Calculated properties

Crystal; Symmetry; System; Theory; Remark; Result; experiment
trigonal CoAl3(11-20) surface; P-3m1; thickness t = 8.4 Å; PBEsol+DMFT; -; calculated VBM–CBM gap 0.00 eV; -
tetragonal Zr2PtSi2; P4/mbm; gold replacing platinum, 1/6 substitution; r2SCAN+SOC; -; energy of substitution 1.50 eV; -
tetragonal V2FeIr9; P4/mmm; neutral iron-on-vanadium antisite defect, 48 atoms per supercell; PBEsol; not the ground state; "electronic density of states near the Fermi level (within about 0.4 eV) 0.827 states/eV per atom; degree of spin polarisation around EF 5.93 %; total spin magnetic moment of the cell 16.03 Bohr magnetons; largest atomic spin magnetic moment 2.741 Bohr magnetons"; -
monoclinic SrZrO3; C2/c; -; optB88-vdW; doubtful: it includes the strain energy of another functional's geometry; E_form -3.61 eV atom⁻¹; SrZrO3 (Pnma): formation enthalpy = -1778.2 kJ/mol (298 K)
rhombohedral ordered Cd0.2Zn0.8Se0.2Te0.8(11-20) surface; R3m; thickness t = 8.6 Å; LDA; -; calculated VBM–CBM gap 1.72 eV; -
tetragonal Y2PtAl; P4/mmm; neutral yttrium-on-aluminum antisite defect, 32 atoms per supercell; PBEsol; -; electronic density of states near the Fermi level (within about 0.4 eV) 0.627 states/eV per atom; -
TaWS3Te; Cm; sheet, 1 layer; HSE06+D3(BJ); -; electronic density of states near the Fermi level (within about 0.2 eV) 0.373 states/eV per atom; -
monoclinic ordered Hf0.6Zr0.4S1.8Te0.2; Cm; 2D sheet, layer count 1; HSE06+D3; -; calculated Eg^dir 0.834 eV; -
trigonal ordered In0.25Al0.75P0.25As0.75; P3m1; -; DD-RSH-CAM; -; "calculated largest gap near EF 1.827 eV; calculated ε(lowest unoccupied) − ε(highest occupied) 1.827 eV"; -
m-LaVO4; -; -; DSH; -; "calculated largest gap near EF 6.815 eV; calculated ε(lowest unoccupied) − ε(highest occupied) 6.815 eV"; band gap = 3.4 eV (monoclinic monazite, powder, 300 K, diffuse reflectance)
trigonal TiSi2NbC4; P3m1; neutral niobium vacancy defect, 32 atoms per supercell; r²SCAN; -; "average nearest-neighbor outward relaxation at the defect site 0.128 Å; maximum host-atom displacement 0.263 Å"; -
LiCuAg2Cl4; I-42m; -; HSE06; -; average electron effective mass 0.39 m_0; -
Mn3Al9Si; P63/mmc; Ga substituting for Al (13-fold site), 1 in 18; PBEsol; doubtful: the moment doesn't fit the electron count, so bands are partly filled on this k-mesh; "total spin magnetic moment of the cell 5.349 Bohr magnetons; largest atomic spin magnetic moment 1.066 Bohr magnetons"; -
cubic Mn; I-43m; substitutional gallium dopant (site 4 of 4), 1/29 substitution; MACE-MPA-0 (machine-learned potential); -; energy of substitution -0.05 eV; -
alpha-Li2O(1 1 0) surface; -; thickness t = 11.3 Å; SCAN; -; calculated Eg^dir 4.007 eV; -
Zr6SnBi2; P-62m; (10-10) surface, 6.7 Å film; r²SCAN; -; surface energy γ 1.36 J m-2; -
triclinic BiI; P-1; -; LDA; -; "calculated largest gap near EF 0.549 eV; calculated ε(lowest unoccupied) − ε(highest occupied) 0.549 eV"; BiI (C2/m): band gap = 0.12 eV (at 316 K, by angle-resolved photoemission, on a single crystal)
cubic Ba2CaRuO6; Fm-3m; -; LDA (VWN); not the ground state; total magnetic moment per atom 0.15 μ_B/atom; -
tetragonal Pt3Zn2; P4/mmm; -; r²SCAN; -; E_form -0.50 eV atom⁻¹; -
ordered Hf0.5Ti0.5TaSe4; -; phosphorus replacing selenium (site 1 of 8) in a sheet, 1/32 substitution; MACE-MPA-0 (machine-learned potential); -; energy of substitution 0.79 eV; -
Nb2PtSi2; C2/m; neutral Pt vacancy, 30-atom cell; r²SCAN; doubtful: the average over energy may be far from the value at the Fermi level itself, and can even change the other way; electronic density of states near the Fermi level (within about 0.4 eV) 0.379 states/eV per atom; -
rhombohedral SrMg2Rh; R3m; -; PET-MAD-S 1.6 (machine-learned potential); -; E_form -0.25 eV atom⁻¹; -
Mg2Cd5ZnS8; Cm; neutral S vacancy (site 6 of 8), 32-atom cell, from the pure elements; PBEsol; doubtful: it relaxed to a cell whose proportions differ from the given one's by over 8%; E_form 3.14 eV; -
orthorhombic Zn3SSeTe; Imm2; -; PBEsol; -; atomic volume 22.9 Å3/atom; -
Pb4S3Te; Pm; neutral Te interstitial, 32-atom cell, from the pure elements; r2SCAN+rVV10; -; E_form 1.80 eV; -
GeO2; Ama2; P substituting for O (site 2 of 3), 1 in 24; MACE-MPA-0 (machine-learned potential); -; energy of substitution 4.33 eV; -
trigonal Rh3NiAl6; P3m1; -; HSE06; doubtful: it includes the strain energy of another functional's geometry; E_form -0.92 eV atom⁻¹; -
triclinic La2W2O9; -; strontium replacing lanthanum (site 2 of 2), 1/4 substitution; r2SCANh; -; "calculated largest gap near EF 2.377 eV; calculated ε(lowest unoccupied) − ε(highest occupied) 2.037 eV; total spin magnetic moment of the cell 1 Bohr magnetons; largest atomic spin magnetic moment 0.544 Bohr magnetons"; -
tetragonal ordered W0.75Mo0.25; I4/mmm; -; LDA; -; electronic density of states near the Fermi level (within about 0.4 eV) 0.539 states/eV per atom; -
orthorhombic In2AlSb3; Cmc2_1; -; MS0; doubtful: it includes the strain energy of another functional's geometry; E_form 0.01 eV atom⁻¹; -
NaIn2BiI6; R3; -; DSH; -; "calculated largest gap near EF 3.124 eV; calculated ε(lowest unoccupied) − ε(highest occupied) 3.124 eV"; -
rhombohedral BaSrMgPd; R3m; neutral hydrogen interstitial defect, 28-atom host supercell, chemical potentials taken from the elemental phases; LDA; doubtful: it includes the strain energy of another functional's geometry; E_form -0.71 eV; -